First-principles data

compound & symmetry & case & method & result & experimental value \\
\hline
VWC$_2$ & P6$_3$/mmc, hexagonal & compare: mixture & PBEsol against the same mixture & formation energy with respect to competing phases (PBEsol) 30 meV per atom & - \\
ReCl$_5$ & C222$_1$, orthorhombic & - & a test of r2SCAN+rVV10's magnetic order (no splitting calculated) & mean altermagnetic spin-splitting energy calculated with the HSE06 hybrid functional 0.000 eV & - \\
K$_2$GeBr$_6$ & Fm$\bar{3}$m, cubic & - & rev-vdW-DF2 & heat of formation -1.1 eV per atom & - \\
K$_2$Se & Pnma, orthorhombic & - & r2SCAN+rVV10 & calculated density 2.62 g cm⁻³; decomposition energy (negative if stable) -170 meV per atom; atomisation energy per atom 2.80 eV per atom & K2Se (C1 type, Fm-3m): density = 2.251 g/cm³; K2Se (Fm-3m): cohesive energy = 175 kcal/mol (298 K) \\
BaSrPtH$_6$ & C222$_1$, orthorhombic & - & DFT (r2SCAN) & r2SCAN electronic dielectric constant 6.51 & - \\
NpCoB$_4$ & Pbam, orthorhombic & - & DFT (r2SCAN) & cell volume per atom 10 Å³/atom & - \\
Mn$_3$O$_4$ & Pbcm, orthorhombic & - & r2SCAN+U & magnetic moment 0.0 μB/atom & Mn3O4 (spinel): saturation moment per atom = 0.264 μB (4 K) \\
Ba$_2$Fe$_5$O$_{10}$ & P1, triclinic & - & r2SCAN+U & largest atomic magnetic moment 3.94 Bohr magnetons; μ_0M_s 0.19 T; E(lowest non-FM order) − E(FM) -231 meV per magnetic atom & - \\
Cu2ZnSnSe4 & I-42m & - & DFT (r2SCAN) & cell volume per atom 23 Å³/atom & volume = 22.93 Å³/atom (diffraction) \\
TiFeCoSi & F-43m & - & DFT (PBE) & calculated band-gap energy 0.0 eV & - \\
SrIrIn$_4$ & Pmma, orthorhombic & - & DFT (r2SCAN) & B$_0$ 66 GPa & - \\
KNi$_2$S$_3$ & R$\bar{3}$m, rhombohedral & - & DFT (r2SCAN) & heat of formation -0.7 eV per atom & - \\
Mg$_2$MnMoO$_6$ & R3, rhombohedral & - & r2SCAN+U+rVV10 & largest atomic magnetic moment 4.09 Bohr magnetons; μ_0M_s 0.00 T; E(lowest non-FM order) − E(FM) -6 meV per magnetic atom & - \\
PuCoAl & P$\bar{6}$2m, hexagonal & - & DFT (r2SCAN) & calculated density 10.45 g cm⁻³; decomposition energy (negative if stable) 87 meV per atom; atomisation energy per atom 4.15 eV per atom; density of states at the Fermi level 1.05 per eV per atom & - \\
AgMnP$_2$Se$_6$ & C2, monoclinic & - & r2SCAN+rVV10 & largest atomic magnetic moment 4.08 Bohr magnetons; μ_0M_s 0.20 T; abs((N_↑ − N_↓)/(N_↑ + N_↓)) at E$_F$ 100 %; E(lowest non-FM order) − E(FM) 7 meV per magnetic atom & - \\
KSiO(OH)3 & R3 & - & r2SCAN+rVV10 & cell volume per atom 11 Å³/atom & - \\
rutile TiO$_2$ & - & - & G0W0@r2SCAN & calculated minimum direct gap minus fundamental gap from G0W0, excluding exciton binding 0.00 eV & - \\
Tl2BiF5 & Cmcm & - & DFT (r2SCAN) & heat of formation -2.2 eV per atom & - \\
Y4As2Te3 & P-3m1 & - & r2SCAN+rVV10 & magnetic moment 0.0 μB/atom & - \\
RbAgCuF5 & C2/c, #15 & - & r2SCAN+rVV10 & largest atomic magnetic moment 1.04 Bohr magnetons; μ_0M_s 0.00 T; abs((N_↑ − N_↓)/(N_↑ + N_↓)) at E$_F$ 0.0 %; E(lowest non-FM order) − E(FM) -13 meV per magnetic atom & - \\
Na$_2$MoO$_3$ & C2/m, monoclinic & - & DFT (r2SCAN) & calculated band-gap energy 0.5 eV & - \\
LiCuSc$_2$S$_4$ & P2/m, monoclinic & - & DFT (r2SCAN) & calculated band-gap energy 0.7 eV & - \\
Sr(OH)$_2$·H$_2$O & Pc, monoclinic & - & DFT (r2SCAN) & ε$_∞$ 2.59 & - \\
Pb$_2$InBr$_3$Cl$_2$ & I4cm, tetragonal & - & r2SCAN+rVV10 & calculated density 5.97 g cm⁻³; decomposition energy (negative if stable) 35 meV per atom; atomisation energy per atom 3.10 eV per atom & - \\